Simulation summary

DFT (PBEsol) gives ScBa₂NbO₆ [P4/mmm] a calculated smallest direct gap of 0.696 eV.
r2SCAN+rVV10 gives La₂BiO₂ [I4/mmm] a D(E) averaged from about 0.2 eV below to about 0.2 eV above E_F of 0.151 states/eV per atom.
GW (G0W0@PBE) predicts that cubic cesium lead tribromide (-1% isotropic strain within the (111) plane) has a calculated energy gap of 2.8 eV.
DFT-LDA gives Zn3PbTe4 [P63mc] a harmonic average of the effective mass of holes over crystal directions of 0.541 m₀.
As measured, unstrained CaCH2O3Cl (C2/m) has a volume of 11.88 Å³/atom (diffraction). PET-MAD-S 1.6 (machine-learned potential) gives CaCH₂O₃Cl [C2/m] (-1% isotropic strain within the (001) plane) a volume per atom of 12 Å^3/atom.
MACE-MPA-0 (machine-learned potential) predicts that PbAu₂Se₄ [I4₁/a] has a bulk modulus B of 38 GPa.
DFT-LDA predicts that Ga₂NP [P3m1] (uniaxial [0001] strain of +2.4%) (remark: without LO-TO splitting) has a top zone-centre optical mode of 555 cm-1.
DFT (PBEsol) gives an ultrathin sheet of germanium monosulfide (GeS) (+2.4% equibiaxial in-plane strain) an electron band mass of 0.22 m₀.